DFT results

## ScIn2N3 [Cmc21], (100) surface, 16.0 Å film
r2SCAN meta-GGA results
mean NN distance: 2.105 Å
slab thickness d between the centres of the outermost atoms: 14.07 Å
closest atom–atom distance: 2.061 Å

## RbAu [Pm-3m]
PET-MAD-S 1.6 (machine-learned potential) results
average volume per atom: 33.7 A^3/atom
lab value: volume 34.41 Å³/atom (293 K, diffraction)

## α-SnS, ultrathin sheet, 2-layer-thick film
HSE06@PBE results
electron affinity χ: 3.02 eV
lab value: SnS (Pnma): electron affinity 3.65 eV (single crystal, 300 K, XPS and IPES)

## rocksalt SrTe, antimony atom occupying a tellurium lattice site, 1 of 16 replaced
B3LYP results
calculated max. energy gap near EF: 1.700 eV
calculated gap between the highest occupied and lowest unoccupied levels: 0.835 eV
total magnetic moment per cell: 1 Bohr magnetons
largest atomic spin magnetic moment: 0.269 Bohr magnetons
lab value: undoped SrTe (Fm-3m): smallest direct gap 3.6 eV (optical spectroscopy)

## Pt4S3Se3Te2 [No. 6], neutral selenium-site vacancy (site 3 of 3), 24-atom simulation cell
PBE+D3(BJ) results
DOS within ~0.4 eV of EF: 0.284 states/eV per atom

## MgAlB4 [No. 71], cadmium atom occupying an aluminum lattice site, 1 of 4 replaced
LAK results
remark: doubtful: it includes the strain energy of another functional's geometry
substitution energy E_sub: 2.40 eV

## Hf2ZrC2N [P2/m]
DFT (PBE) results
DOS within ~0.4 eV of EF: 0.188 states/eV per atom

## FeCoPd [No. 107]
PET-OMat-S (machine-learned potential) results
remark: doubtful: it relaxed to a cell whose proportions differ from the given one's by over 8%
average volume per atom: 13.0 A^3/atom

## WSe2, sheet
HSEsol results
calculated band gap: 2.20 eV

## TaNbAl6 [C2/m]
MACE-MPA-0 (machine-learned potential) results
lowest zone-center optical phonon frequency (negative if imaginary): 149.2 1/cm

## IrTe2 (010) surface [No. 12], t_film = 4.0 Å
DFT (PBEsol) results
calculated band gap: 0.00 eV
lab value: bulk IrTe2 (C2/m): band gap 0 eV (a metal, no gap)

## Fe3Co3PdPt2Ni3 [No. 6]
WC results
remark: doubtful: it includes the strain energy of another functional's geometry
ΔHf: -0.03 eV per atom

## PtPdF8 (100) surface [No. 5], t_film = 6.7 Å
PET-MAD-S 1.6 (machine-learned potential) results
surface formation energy: 0.62 J m-2

## SiGe [No. 156], neutral silicon self-interstitial, 36-atom simulation cell
DFT (PBE) results
calculated gap between the highest occupied and lowest unoccupied levels: 0.000 eV

## SiO2 [No. 182]
WC results
remark: doubtful: it includes the strain energy of another functional's geometry
ΔHf: -2.77 eV per atom
lab value: SiO2 (low-quartz, P3121): formation enthalpy -910.6 kJ/mol (298 K)

## Ga5AsSb4 (100) surface [No. 44], t_film = 8.7 Å
WC results
calculated band gap: 0.68 eV
lab value: bulk GaAs0.2Sb0.8 (alloy, F-43m): band gap 0.68 eV (polycrystal, 300 K, optical)

## rocksalt RbCl (001) surface, t_film = 16.3 Å
DFT-LDA results
calculated minimum direct energy gap: 4.531 eV
lab value: bulk RbCl (Fm-3m): band gap 8.3 eV

## MgCdS2 [No. 160]
vdW-DF results
calculated minimum direct energy gap: 2.189 eV

## TiGaCl6, neutral titanium-site vacancy in a sheet, 32-atom simulation cell
HSE06 hybrid DFT results
electron affinity χ: 5.40 eV

## Ga2SeS [No. 156], ultrathin sheet, 2-layer-thick film
PBE+D3(BJ) results
electron affinity χ: 3.78 eV

## fcc Pd
DFT (PBE) results
shear modulus (VRH average): 44.30 GPa
E_VRH: 122.4 GPa
C11: 204.7 GPa
C12: 156.1 GPa
C44: 66.12 GPa
VRH Poisson's ratio: 0.382
lab value: shear modulus 43 GPa (polycrystal, coarse-grained, fully dense), Young's modulus 124 GPa (in tension), C11 234.1 GPa (fcc, 0 K), C12 177.1 GPa (single crystal, 293 K, ultrasonic), C44 71.73 GPa (fcc, single crystal, 300 K, adiabatic), Poisson's ratio 0.39 (polycrystal, 295 K)

## Al2AsN [Cm], (010) surface, 3.6 Å film
r2SCAN meta-GGA results
electron affinity χ: 3.06 eV

## Cd2ZnSTe2 (11-20) surface [No. 156], t_film = 8.6 Å
DFT (PBEsol) results
ionization potential (IP): 5.41 eV

## Y2Sc3N5 [I4/mmm]
DFT (PBEsol) results
C44: 141.3 GPa